Simulation summary

[RPBE] rutile manganese difluoride: isotropic shear modulus = 26.3 GPa, isotropic Young's modulus = 70.3 GPa, isotropic Poisson's ratio = 0.338, elastic constant C11 = 84.8 GPa, elastic constant C12 = 60.4 GPa, elastic constant C13 = 58.8 GPa [expt.: shear modulus = 30 GPa (single crystal, Voigt-Reuss-Hill average of measured single-crystal constants), Poisson's ratio = 0.341 (rutile, 300 K, Hill average of single-crystal constants, pulse ultrasonic), C11 = 101.9 GPa (295 K, average of earlier room-temperature measurements), C12 = 81.6 GPa (rutile, single crystal, ultrasonic light diffraction), C13 = 70.9 GPa (295 K, average of earlier room-temperature measurements)]
[r2SCAN0] tetragonal sodium thiophosphate (remark: the highest polar mode's): TO phonon at Γ = 586 cm⁻¹
[revTPSS] ureyite (CrNaSi₂O₆): spin moment of Cr = 2.35 μB [expt.: ordered moment = 2.3 μB (for Cr)]
[r2SCAN+D3] spinel ZnFe2O4 [Fd-3m]: elastic constant C33 = 251 GPa, elastic constant C44 = 90.3 GPa, elastic constant C66 = 90.3 GPa [expt.: C44 = 75.9 GPa (single crystal, 0 K, ultrasound velocity)]
[BEEF-vdW] Cs₂W₃O₁₂Te [P6₃]: formation energy = -2.05 eV/atom
[optB88-vdW] B27 iron monoboride: lattice constant a = 5.439 Å, lattice constant b = 2.940 Å, lattice constant c = 3.989 Å [expt.: a = 5.51, b = 2.95, c = 4.06 Å (powder, room-temperature XRD, on the paper's own axes)]
[vdW-DF3-opt2] reedmergnerite (NaSi₃BO₈): computed least direct gap = 5.28 eV
[vdW-DF-cx] geversite (platinum diantimonide): elastic constant C33 = 231 GPa, elastic constant C44 = 48.1 GPa, elastic constant C66 = 48.1 GPa [expt.: C44 = 59 GPa (pyrite, single crystal, 298 K, ultrasonic pulse-echo)]
[r2SCANh] Eu2O2(SO4) [C2/c]: volume = 12.3 Å³/atom [expt.: volume = 12.36 Å³/atom (diffraction)]
[HSE06+D3] GaMo4S8 [F-43m]: spin moment of Mo = 0.17 μB
[DFT (LDA)] chalcostibite copper antimony disulfide: highest phonon at Γ with LO-TO splitting = 354 cm⁻¹
[LAK] tetragonal pentamolybdenum trisilicide [I4/mcm]: lattice constant a = 9.717 Å, lattice constant c = 4.940 Å [expt.: a = 9.648, c = 4.908 Å (powder XRD)]
[HSE06+D3] AlB2-type manganese diboride (remark: in its own antiferromagnetic order): magnetic moment = 0.00 μB/atom [expt.: saturation moment per atom = 0.0833 μB (AlB2 type, bulk magnetic measurements)]
[OFR2] Sn₇Ru₃ [Im-3m]: volume = 20.5 Å³/atom [expt.: volume = 20.46 Å³/atom (293 K, diffraction)]
[r2SCAN+rVV10] Hg₃Bi₂S₂Cl₈ [C2/m]: formation energy = -0.94 eV/atom
[rVV10] Ni3Si [Pm-3m]: elastic constant C33 = 305 GPa, elastic constant C44 = 129 GPa, elastic constant C66 = 129 GPa
[G₀W₀@HSE06] chalcopyrite-type ZGP, at the r²SCAN equilibrium geometry: computed least direct gap = 2.24 eV [expt.: smallest direct gap = 2.37 eV (chalcopyrite, 298 K)]
[MS2] dhcp lanthanum: elastic constant C33 = 52.9 GPa, elastic constant C44 = 14.2 GPa, elastic constant C66 = 15.1 GPa
[r2SCAN+D4] Cd₆Yb [I23]: formation energy = -0.23 eV/atom
[PBE0] rock-salt niobium(IV) carbide: volume = 11.0 Å³/atom [expt.: volume = 11.16 Å³/atom (diffraction)]
[DFT-PBEsol] TaFe2 [P63/mmc]: spin moment of Ta = 0.07 μB, spin moment of Fe = 0.81 μB
[PET-OMat (a learned potential that was trained on PBE), at its own relaxed structure and not DFT's] HgF₂ (mercury(II) fluoride) [Fm-3m]: volume = 15.0 Å³/atom [expt.: volume = 14.17 Å³/atom (diffraction)]
[revPBE] La₂O₂(SO₄) (lanthanum oxysulfate) [C2/c]: lattice constant a = 14.604 Å, lattice constant b = 4.361 Å, lattice constant c = 8.542 Å, cell angle β = 107.18 degrees [expt.: a = 14.349, b = 4.285, c = 8.386 Å (powder, neutron and X-ray diffraction, on the paper's own axes)]
[AM05] C15 LuRh2 [Fd-3m]: volume = 16.7 Å³/atom [expt.: volume = 17.04 Å³/atom (diffraction)]
[LAK] A-type praseodymium sesquioxide [P-3m1], at the r²SCAN equilibrium geometry (remark: 4f levels left out): computed least direct gap = 4.60 eV
[r2SCANh] KB3O5 [P21/c]: computed band gap = 6.76 eV
[B3LYP] LiClO₄ (lithium perchlorate) [Pnma]: volume = 12.5 Å³/atom [expt.: volume = 11.91 Å³/atom (173 K, diffraction)]
[PBE0] ZnBa₃Sb₂O₉ [P6₃/mmc]: computed band gap = 4.95 eV
[DFT-PBEsol] hcp yttrium [P6₃/mmc]: longitudinal speed of sound = 4.07 km/s, transverse speed of sound = 2.38 km/s, Debye temperature = 249 K [expt.: longitudinal speed of sound = 4280 m/s (α), transverse speed of sound = 2420 m/s, or 2.42 km/s (α), Debye temperature = 245 K (hcp, from elastic constants)]
[vdW-DF-cx] diamond-cubic germanium [Fd-3m]: elastic constant C33 = 113 GPa, elastic constant C44 = 59.6 GPa, elastic constant C66 = 59.6 GPa [expt.: C44 = 66.8 GPa (single crystal, 293 K, high purity)]
[BLYP] BaGd2CuO5 [Pnma] (remark: of the electrons alone, at long wavelengths): refractive index = 2.53, birefringence = 0.451
[r2SCAN+D3, with HSE06's ε∞] gadolinium orthoferrite (GdFeO₃): static dielectric constant = 29.6